Computed values

PBEsol+D3 gives a 2D sheet of monoclinic BiSb5Se3Te6 (space group Cm) (2-layer slab) a conduction band minimum below the vacuum level of 4.4 eV. GGA-PBEsol predicts that the (100) surface of ZrTiO4 (space group C2/m) (15.2 Å film) has a conduction band minimum below the vacuum level of 4.1 eV. GGA-PBE predicts that the (11-20) surface of NaBiSe2 (space group R3m) (7.4 Å film) has a conduction band minimum below the vacuum level of 3.6 eV. rev-vdW-DF2 gives a 2D sheet of monoclinic MoW2S3Se3 (space group Cm) (2-layer slab) (remark: doubtful) a conduction band minimum below the vacuum level of 4.2 eV. LDA gives a (11-20) slab of trigonal AlScN2 (space group P3m1) (slab thickness = 5.0 Å) a conduction band minimum below the vacuum level of 2.8 eV. GGA-PBE predicts that a (0001) slab of alpha-quartz BeF2 (slab thickness = 5.3 Å) has a conduction band minimum below the vacuum level of 2.6 eV. r2SCAN+rVV10 predicts that a (11-20) film of MgSe (about 8 Å thick) has a conduction band minimum below the vacuum level of 3.1 eV. GGA-PBE gives the (10-10) surface of wurtzite ZnO (space group P63mc) (11.4 Å film) a conduction band minimum below the vacuum level of 4.9 eV. When it is measured, the electron affinity is 4.6 eV (single crystal, (10-10) face, sputtered and annealed, extrapolated to time zero after annealing, ARUPS). rev-vdW-DF2 gives a 2D sheet of hexagonal WS2 (space group P6_3/mmc) (2-layer slab) a conduction band minimum below the vacuum level of 4.1 eV. Experiment gives WS2 (R3m) an electron affinity of 3.62 eV (film, 1 layer, inverse photoemission with UPS). PBE+D3(BJ) predicts that a (110) slab of zinc-blende InN (slab thickness = 7.1 Å) has a conduction band minimum below the vacuum level of 4.6 eV. In the lab, InN (P63mc) shows an electron affinity of 5.7 eV. LDA gives a sheet of PtPdS4 (space group P2/m) (1 layer) a conduction band minimum below the vacuum level of 5.4 eV. HSE predicts that a (11-20) slab of rhombohedral Al2PAs (space group R3m) (slab thickness = 3.9 Å) has a conduction band minimum below the vacuum level of 3.5 eV. PBEsol+D3 gives a (001) slab of orthorhombic BaCl2 (slab thickness = 18.7 Å) a conduction band minimum below the vacuum level of 1.6 eV. LDA predicts that a 2D sheet of monoclinic MoSSe (space group Pm) (2-layer slab) (remark: doubtful) has a conduction band minimum below the vacuum level of 4.6 eV. AM05 gives a (010) slab of orthorhombic AlIn2Sc2N5 (space group Imm2) (slab thickness = 4.6 Å) a conduction band minimum below the vacuum level of 2.7 eV. PBE+D3(BJ) predicts that a sheet of CaPb3I8 (space group P-3m1) (2 layers) has a conduction band minimum below the vacuum level of 3.6 eV. LDA gives a sheet of BAs (space group P63/mmc) (1 layer) a conduction band minimum below the vacuum level of 4.3 eV. LDA gives a (100) slab of monoclinic Zn2Mg3O5 (space group C2/m) (slab thickness = 17.3 Å) a conduction band minimum below the vacuum level of 3.9 eV. PBE0@PBE predicts that a (010) slab of monoclinic GeSiO4 (space group Pc) (slab thickness = 7.1 Å) has a conduction band minimum below the vacuum level of 4.0 eV. PW91 gives a (100) slab of orthorhombic GaIn2P3 (space group Imm2) (slab thickness = 4.0 Å) a conduction band minimum below the vacuum level of 3.5 eV. GGA-PBE gives a (100) slab of orthorhombic HgGeSe2 (space group Pmn2_1) (slab thickness = 3.9 Å) a conduction band minimum below the vacuum level of 5.2 eV. GGA-PBEsol gives the (010) surface of Ga4PAsSb2 (space group Cm) (8.3 Å film) a conduction band minimum below the vacuum level of 4.1 eV. PW91 gives the (11-20) surface of LuF3 (space group P-3m1) (7.7 Å film) a conduction band minimum below the vacuum level of 1.8 eV. LDA gives a 2D sheet of orthorhombic PbBr2 (space group Cmce) (1 layer thick) a conduction band minimum below the vacuum level of 4.3 eV. GGA-PBEsol predicts that a (010) slab of orthorhombic NbTaLi2O6 (space group Amm2) (slab thickness = 9.8 Å) has a conduction band minimum below the vacuum level of 4.5 eV. BLYP gives a (100) slab of orthorhombic HfGeO4 (space group Cmmm) (slab thickness = 9.9 Å) a conduction band minimum below the vacuum level of 6.9 eV. HSE06@PBE predicts that a 2D sheet of orthorhombic BN (space group Fmm2) (2-layer slab) has a conduction band minimum below the vacuum level of 1.1 eV. In the lab, BN (cubic, F-43m) shows an electron affinity of -0.3 eV. r²SCAN gives a (110) slab of orthorhombic HfGeTe4 (space group Cmc2_1) (slab thickness = 11.5 Å) a conduction band minimum below the vacuum level of 4.3 eV. HSE06@PBE gives the (010) surface of Ge3Si (space group Imm2) (19.6 Å film, hydrogen-capped) a conduction band minimum below the vacuum level of 3.6 eV. r²SCAN predicts that a (100) slab of monoclinic ZrHfO4 (space group P2_1) (slab thickness = 5.1 Å) has a conduction band minimum below the vacuum level of 3.6 eV. HSE predicts that a 2D sheet of W2MoSe3Te3 (remark: doubtful) has a conduction band minimum below the vacuum level of 3.9 eV. LDA predicts that a 2D sheet of Ga6Te2SeS3 (remark: doubtful) has a conduction band minimum below the vacuum level of 4.7 eV.